{"formula": "Ce2O2S", "sg": "P-3m1", "xc": "DFT (PBEsol)", "magnetic moment [μB per atom]": 0.4}
{"formula": "MnFeNi10", "sg": "C2/m", "xc": "DFT (r2SCAN)", "magnetic moment [μB per atom]": 1.1}
{"formula": "ordered CrAl₀.₅Ga₀.₅S₃", "sg": "Cm, no. 8", "xc": "DD-r2SCANH", "magnetic moment [μB per atom]": 0.6}
{"formula": "TiVTa2O8", "sg": "Imm2", "xc": "DFT (r2SCAN)", "magnetic moment [μB per atom]": 0.2}
{"formula": "RbFeSe₂", "sg": "C2/c, no. 15", "case": "+1.6% biaxial strain in the (010) plane", "xc": "DFT (r2SCAN)", "magnetic moment [μB per atom]": 0.0}
{"formula": "Ti₃RuCd₂", "sg": "P4/mmm, no. 123", "xc": "DFT (r2SCAN)", "magnetic moment [μB per atom]": 0.0}
{"formula": "Ti₄MoCu₃", "sg": "P4/mmm, no. 123", "xc": "DFT (PBEsol)", "magnetic moment [μB per atom]": 0.2}
{"formula": "WMnMoAl", "sg": "F4̄3m, no. 216", "case": "on the lattice of WMnFeAl", "xc": "DFT (r2SCAN)", "magnetic moment [μB per atom]": 0.5}
{"formula": "MnGaGe", "sg": "Fmmm", "xc": "DFT (PBEsol)", "magnetic moment [μB per atom]": 0.5, "expt.": "MnGaGe (P4/nmm): saturation moment per atom = 0.5533 μB (4.2 K, saturation magnetization)"}
{"formula": "NiGaO3", "sg": "P63/mmc", "case": "-1% biaxial strain in the (11-20) plane", "xc": "DFT (LDA)", "magnetic moment [μB per atom]": 0.2}
{"formula": "Sr₃FeCu₂O₆", "sg": "C2/m, no. 12", "xc": "HSE12s", "magnetic moment [μB per atom]": 0.5}
{"formula": "Ba2TiMnO6", "sg": "Fm-3m", "case": "on the lattice of Ba2ZrMnO6", "xc": "HISS", "magnetic moment [μB per atom]": 0.3}
{"formula": "Fe2NiPd", "sg": "C2/m", "xc": "hybrid DFT (HSE06)", "magnetic moment [μB per atom]": 1.9}
{"formula": "MnS", "sg": "Cmc2₁, no. 36", "case": "on the lattice of MnSe", "xc": "r2SCANh", "magnetic moment [μB per atom]": 0.0}
{"formula": "Y₂CrN", "sg": "R3̄m, no. 166", "xc": "PBEsol+SOC", "magnetic moment [μB per atom]": 0.9}
{"formula": "L21 TaCo₂Al", "case": "-0.75% uniaxial strain along [110]", "xc": "DFT (r2SCAN)", "magnetic moment [μB per atom]": 0.5, "expt.": "unstrained TaCo2Al (L2_1, Fm-3m): saturation moment per atom = 0.375 μB"}
{"formula": "CuCl₃", "sg": "C2/m, no. 12", "case": "-3.6% uniaxial strain along [001]", "xc": "PBEsol+D3(BJ)", "magnetic moment [μB per atom]": 0.0}
{"formula": "CoRh₂Zn", "sg": "Cmmm, no. 65", "case": "on the lattice of IrRh2Zn", "xc": "DFT (LDA)", "magnetic moment [μB per atom]": 0.4}
{"formula": "BaCo₂F₆", "sg": "P3̄1m, no. 162", "case": "+2.4% uniaxial strain along [11-20]", "xc": "LDA+SOC", "magnetic moment [μB per atom]": 0.7}
{"formula": "Ba2LaRuO6", "sg": "P-1", "case": "at 16 GPa", "xc": "r2SCAN+D3(BJ)-ATM", "remark": "not the ground state", "magnetic moment [μB per atom]": 0.3}
{"formula": "Y2Mn2IrRuGe4", "sg": "C222", "xc": "r2SCAN+rVV10", "magnetic moment [μB per atom]": 0.6}
{"formula": "CrGeF6", "sg": "P-1", "case": "on the lattice of CuGeF6", "xc": "DFT (LDA)", "magnetic moment [μB per atom]": 0.5}
{"formula": "Sc₄LiCu", "sg": "Cmmm, no. 65", "xc": "DFT (PBEsol)", "magnetic moment [μB per atom]": 0.1}
{"formula": "Fe₂Pt₃Co", "sg": "C2/m, no. 12", "xc": "DFT (LDA)", "magnetic moment [μB per atom]": 1.5}
{"formula": "ZrTiPbO₂", "sg": "Cmcm, no. 63", "xc": "LDA (VWN)", "magnetic moment [μB per atom]": 0.1}
{"formula": "Ti2PdAg", "sg": "Fm-3m", "xc": "DFT (LDA)", "magnetic moment [μB per atom]": 0.0}
{"formula": "Mg2MnHgTe4", "sg": "P3m1", "case": "on the lattice of Mg2CdHgTe4", "xc": "DFT (PBEsol)", "magnetic moment [μB per atom]": 0.6}
{"formula": "Ag₂NiSn", "sg": "P4/mmm, no. 123", "case": "on the lattice of Cu2NiSn", "xc": "DFT (r2SCAN)", "magnetic moment [μB per atom]": 0.0}
{"formula": "VGe₂", "sg": "P6₂22, no. 180", "case": "on the lattice of TiGe2", "xc": "DFT (r2SCAN)", "remark": "doubtful", "magnetic moment [μB per atom]": 0.3}
{"formula": "Zr₂FeRh", "sg": "Cmmm, no. 65", "xc": "hybrid DFT (HSE06)", "magnetic moment [μB per atom]": 0.4}
{"formula": "Co₇Al", "sg": "Fm3̄m, no. 225", "case": "-1.5% uniaxial strain along [001]", "xc": "DFT (PBEsol)", "magnetic moment [μB per atom]": 1.2}
{"formula": "Mn2AuGe", "sg": "P4/mmm", "xc": "HSE03", "magnetic moment [μB per atom]": 2.2}